Computed values

Hg2SeIBr (C2/m, no. 12)
functional: r²SCAN+rVV10
cell volume per atom: 32.6 Å³/atom

C19H15NOS2 (P21, no. 4)
functional: r²SCAN+rVV10
cell volume per atom: 10.2 Å³/atom

NpO2(SeO3) (P21/m, no. 11)
functional: r²SCAN+rVV10
cell volume per atom: 14.6 Å³/atom
expt.: volume 15.07 Å³/atom (296 K, diffraction)

RhPdZn2 (Fm-3m, no. 225)
functional: DFT-r2SCAN
cell volume per atom: 13.5 Å³/atom

Ba6CeO8 (Fm-3m, no. 225)
functional: DFT-r2SCAN
cell volume per atom: 21.7 Å³/atom

CsRbGa3 (I4/mmm, no. 139)
functional: DFT-r2SCAN
cell volume per atom: 30.8 Å³/atom

C10H22O2Sn (P-1)
functional: r²SCAN+rVV10
cell volume per atom: 8.4 Å³/atom

PbMnO3 (lead manganite) (C2/c, no. 15)
functional: r²SCAN+U
cell volume per atom: 11.8 Å³/atom

YbAgF4 (I4/mcm, no. 140)
functional: DFT-r2SCAN
cell volume per atom: 13.9 Å³/atom

BaAl4As2O12 (I4/m)
functional: DFT-r2SCAN
cell volume per atom: 10.4 Å³/atom

La2Pt3SnSi4 (P-4m2, no. 115)
functional: DFT-r2SCAN
cell volume per atom: 19.1 Å³/atom

La3Cu4Sn4 (Immm, no. 71)
functional: DFT-r2SCAN
cell volume per atom: 22.9 Å³/atom

AgNiSbS3 (P212121, no. 19)
functional: DFT-r2SCAN
cell volume per atom: 21.3 Å³/atom

CoGeON (P4/mmm, no. 123)
functional: DFT-r2SCAN
cell volume per atom: 9.8 Å³/atom

Zr2Se3 (P21/m)
functional: DFT-r2SCAN
cell volume per atom: 24.1 Å³/atom

TiVCAs (P-3m1, no. 164)
functional: DFT-r2SCAN
cell volume per atom: 12.5 Å³/atom

TlCo2CrCl8 (R-3, no. 148)
functional: r²SCAN+U+rVV10
cell volume per atom: 23.4 Å³/atom

Pd5CuGe (C2/c, no. 15)
functional: DFT-r2SCAN
cell volume per atom: 14.8 Å³/atom

Fe5Co6Rh (Cmmm, no. 65)
functional: DFT-r2SCAN
cell volume per atom: 11.7 Å³/atom

RbCd2ScBr8 (C2/m)
functional: r²SCAN+rVV10
cell volume per atom: 33.0 Å³/atom

La2Ga (Pnma, no. 62)
functional: DFT-r2SCAN
cell volume per atom: 29.6 Å³/atom

K2Cu(SeO3)2 (C2/m, no. 12)
functional: DFT-r2SCAN
cell volume per atom: 15.2 Å³/atom

Rb6H4S (Cmcm, no. 63)
functional: r²SCAN+rVV10
cell volume per atom: 29.0 Å³/atom

LiSrAl3N4 (P-1)
functional: DFT-r2SCAN
cell volume per atom: 11.5 Å³/atom